Calculated properties

PbSe2 (space group I4/mcm), -1.5% uniaxial strain along [100]
functional: r2SCAN meta-GGA
remark: doubtful: the gap is so narrow that the bands may be crossed or inverted
calculated minimum vertical band gap: 0.510 eV

AlGaSe5 (space group I-4), at 1 GPa
functional: HSE12s
calculated minimum vertical band gap: 2.509 eV

skippenite (Bi2Se2Te), +3.6% shear strain between [1-100] and [11-20]
functional: HSE06+D3(BJ)
calculated minimum vertical band gap: 0.943 eV
E_strain: 3.834 meV per atom
shear component of the stress tensor: 1.177 GPa
measured: unstrained Bi2Se2Te (alloy, R-3m): band gap 0.25 eV (ARPES at 10-80 K)

Cd2Zn5O7 (space group R3m)
functional: HSE06 hybrid DFT
calculated minimum vertical band gap: 1.056 eV

Ag2HgGeS2Te2 (space group C2)
functional: r2SCANh
calculated minimum vertical band gap: 0.748 eV

Be2Br3I (space group Cm), on the lattice of Be2Cl3I
functional: r2SCAN+D3(BJ)
calculated minimum vertical band gap: 5.152 eV

KNa2POS3 (space group Cm), +4.5% biaxial strain in the (001) plane, other dimensions held
functional: HSE06 hybrid DFT
calculated minimum vertical band gap: 4.398 eV

RbIrS2 (space group R-3m)
functional: HSE06 hybrid DFT
calculated minimum vertical band gap: 2.495 eV

GaAl3AsSb3 (space group Amm2), at 2 GPa
functional: HSE06 hybrid DFT
calculated minimum vertical band gap: 0.593 eV

MgCd3S2Se2 (space group R3m), +2% biaxial strain in the (0001) plane, other dimensions held
functional: HSE06 hybrid DFT
calculated minimum vertical band gap: 1.278 eV
E_strain: 8.567 meV per atom
mean in-plane stress (negative in compression): 3.131 GPa

chalcopyrite BeGeAs2
functional: HSE06 hybrid DFT
calculated minimum vertical band gap: 1.723 eV

Al2B4N3P3 (space group C222)
functional: HSE06 hybrid DFT
calculated minimum vertical band gap: 1.378 eV

Ga3AlP2As2 (space group R3m), +2% biaxial strain in the (11-20) plane
functional: r2SCAN+D3(BJ)-ATM
calculated minimum vertical band gap: 1.343 eV

1T-HfS2 (space group P-3m1), +1.5% biaxial strain in the (0001) plane, other dimensions held
functional: GW (G0W0@r2SCAN)
calculated minimum vertical band gap: 3.146 eV

Zn2ZrTiO6 (space group R3)
functional: HSE06 hybrid DFT
calculated minimum vertical band gap: 5.032 eV

CsTlO2 (space group R-3m)
functional: HSE06 hybrid DFT
calculated minimum vertical band gap: 2.281 eV